Calculated properties

Calculations on beta-LiAl (space group Fd-3m) (+1% biaxial strain in the (001) plane) with DFT (PBEsol) yield a mean atomic volume of 15.9 Å³ per atom.
Experiment gives YIr2 (Fd-3m) a volume of 17.75 Å³/atom (diffraction). Calculations on cubic Laves phase YIr$_{2}$ with r2SCAN meta-GGA yield a mean atomic volume of 17.9 Å³ per atom.
Calculations on rhombohedral YTlTe$_{2}$ (space group R$\bar{3}$m) with PET-OMAD-S (machine-learned potential) yield a mean atomic volume of 32.9 Å³ per atom.
Calculations on L10 NiCu with EAM (force field) yield a mean atomic volume of 11.3 Å³ per atom.
Calculations on inverse perovskite Ti$_{3}$InC with DFT (PBEsol) yield a mean atomic volume of 14.8 Å³ per atom.
Calculations on trigonal Li$_{2}$ZrN$_{2}$ (space group P$\bar{3}$m1) with MACE-MPA-0 (machine-learned potential) yield a mean atomic volume of 10.4 Å³ per atom.
In the lab, unstrained Li2O (Fm-3m) shows a volume of 8.26 Å³/atom (diffraction). Calculations on cubic Li$_{2}$O (space group Fm$\bar{3}$m) (+2.4% biaxial strain in the (111) plane) with DFT (PBEsol) yield a mean atomic volume of 8.3 Å³ per atom.
Experimentally, PbSe (Fm-3m) at ambient pressure has a volume of 28.71 Å³/atom (diffraction). With DFT (PBEsol), we obtain for rocksalt PbSe (at 6 GPa) a mean atomic volume of 25.9 Å³ per atom.
As measured, CaF2 (Fm-3m) has a volume of 13.59 Å³/atom (diffraction). With revTPSS, we obtain for α-CaF$_{2}$ a mean atomic volume of 13.8 Å³ per atom.
Experimentally, V2C (Pbcn) has a volume of 10.99 Å³/atom (diffraction). With DFT (PBEsol), we obtain for trigonal V$_{2}$C (space group P$\bar{3}$m1) a mean atomic volume of 10.6 Å³ per atom.
In experiments on ZnTe (P63mc), the volume is 27.59 Å³/atom (diffraction). With bond-order (force field), we obtain for wurtzite ZnTe a mean atomic volume of 27.4 Å³ per atom.
Experiment gives unstrained CaS (Fm-3m) a volume of 23.03 Å³/atom (diffraction). With PBE+D3(BJ), we obtain for B1 CaS (+2.4% biaxial strain in the (001) plane) a mean atomic volume of 23.4 Å³ per atom.